Simulation summary

CuYNa2F8 in P-1 by DFT-r2SCAN => a-axis hole effective mass 1.7 m_0
HgAg2GeTe4 in I-42m by r²SCAN+rVV10 => shear modulus G 13.1 GPa, tensile modulus 36.0 GPa, negative ratio of transverse to axial strain 0.37, crystallographic density Dx 6.56 g/cc, bulk modulus B 45.6 GPa, universal anisotropy index A^U 0.99
NiY2Sb in Pnma by DFT-r2SCAN => cell volume per atom 24.2 Å³ per atom
AlGaPd4Sc2 in P4/mmm by DFT-r2SCAN => average imaginary part of the interband relative permittivity (800–2500 nm) 23
LaY2In3Te6 in C2/m by r²SCAN+rVV10 => first-order pressure coefficient of the electronic gap -207 meV/GPa, calculated volumetric deformation potential of the energy gap 6.72 eV, calculated logarithmic volume derivative of the minimum direct bandgap 3.75 eV, bulk modulus B 32.5 GPa
In5Se8 in F-43m by DFT-HSE06 => largest magnitude of the magnetisation integrated over one Se-centred atomic sphere 0.15 Bohr magnetons
Ti3CuLa2O10 in I-4m2 by DFT-HSE06 => largest magnitude of the magnetisation integrated over one Cu-centred atomic sphere 0.75 Bohr magnetons
BiLa2NF in I-4m2 by DFT-r2SCAN => bulk modulus 60 GPa
ZnPt6Mg5 in Cmmm by DFT-r2SCAN => CIE 1976 lightness 82, CIELAB a* 2, colour coordinate b* 3, CIELAB chroma 4
Na5Co2S4Br in I4mm by DFT-r2SCAN => magnitude of the S quadrupole coupling constant 5.36 MHz, highest S NQR frequency 2.81 MHz, EFG Vzz (Br) -1.50 ×10²¹ V/m², quadrupole asymmetry parameter for bromine 0.00, magnitude of the Br quadrupole coupling constant 11.2 MHz, highest Br NQR frequency 5.58 MHz
LaHfO2N in I212121 by DFT-HSE06 => calculated Eg 3.54 eV [observed: LaHfO2N (Pnma): band gap 3.35 eV]
PdRa3NaO6 in R-3c by DFT-r2SCAN => DOS at the Fermi level 0.54 per eV per atom